First-principles data

Calculations on tetragonal Sr2SeH2 (space group I4/mmm, no. 139) with LDA yield a lowest optical phonon at the zone centre (negative if imaginary) of 103.5 cm⁻¹, a mean electronic relative permittivity of 5.350, a long-wavelength refractive index (mean over directions) of 2.313 and a birefringence (extraordinary less ordinary index) of 0.026.
With AM05+U, we obtain for trigonal SrHfAs2O8 (space group P-3m1, no. 164) an electron effective mass of 0.51 m_e.
With SevenNet-l3i5+D3(BJ) (machine-learned potential), we obtain for tetragonal Cu2GaBSe4 (space group I-4, no. 82) a lowest optical phonon at the zone centre (negative if imaginary) of 51.67 cm⁻¹.
Calculations on tetragonal Zr2Au3 (space group P4/nmm, no. 129) with PBEsol yield a calculated band gap of 0.00 eV.
Calculations on hexagonal BiTeBr (bismuth tellurobromide) (space group P6_3mc, no. 186) with HSE06+D3(BJ) yield a calculated band gap of 1.70 eV. In the lab, BiTeBr (CdI2 type, P3m1) shows a band gap of 0.6 eV (approximate value).
With r2SCAN, we obtain for trigonal CGe5 (space group P3m1, no. 156) a density of 5.408 g/cm³, a mean distance to the nearest neighbour of 2.225 Å, a lattice constant a of 3.779 Å, a lattice constant c of 9.314 Å and a mean distance from the C site to its 4 nearest neighbours of 2.190 Å.
Calculations on tetragonal Pb2SSe (space group P-4m2, no. 115) with HSE12 yield a calculated band gap of 1.31 eV. Experiment gives PbS0.5Se0.5 (alloy, Fm-3m) a band gap of 0.33 eV (300 K).
Calculations on monoclinic Pb3GeSSe3 (space group Cm, no. 8) with r2SCAN yield a volume of 27.6 Å³/atom.
With r2SCAN+D3(BJ)-ATM, we obtain for orthorhombic Sr2Mg3O5 (space group Immm, no. 71) (-0.8% uniaxial strain along [001]) a mean electronic relative permittivity of 3.429 and a long-wavelength refractive index (mean over directions) of 1.852.
With r2SCAN, we obtain for monoclinic Ag2BiAsO6 (space group C2, no. 5) (+1.2% uniaxial strain along [100]) a longest distance from Bi to its first shell of neighbours of 2.137 Å and a mean transverse strain of -0.509 %.
With revPBE0, we obtain for orthorhombic BeCd3Se2Te2 (space group Cmm2, no. 35) a calculated band gap of 2.47 eV.
With r2SCAN+rVV10+SOC, we obtain for tetragonal CaGa3Al (space group I4mm, no. 107) a density of states within about 0.2 eV of the Fermi level of 0.173 states/eV per atom.
With HSE06, we obtain for tetragonal Cu2AlBS4 (space group I-4, no. 82) (+1.6% biaxial strain in the (001) plane, other dimensions held) (remark: without LO-TO splitting) a highest zone-center phonon of 617 cm-1.
With PBEsol+D3(BJ)-ATM, we obtain for tetragonal Al2Se5 (space group I4/m, no. 87) (-1% biaxial strain in the (001) plane) a volume of 21.8 Å³/atom.
Calculations on monoclinic Ga3AlSb4 (space group Cm, no. 8) with MACE-MPA-0 (machine-learned potential) yield a lowest optical phonon at the zone centre (negative if imaginary) of 35.31 cm⁻¹.
With r2SCAN, we obtain for Mg3Cu3In (space group R-3m) a resistivity from phonons at 300 K (in the basal plane) of 7.343 μΩ cm, a resistivity from phonons at 300 K (along c) of 11.38 μΩ cm, an electron-phonon coupling constant λ of 0.389 and an electrons' mean free path at 300 K of 12.29 nm.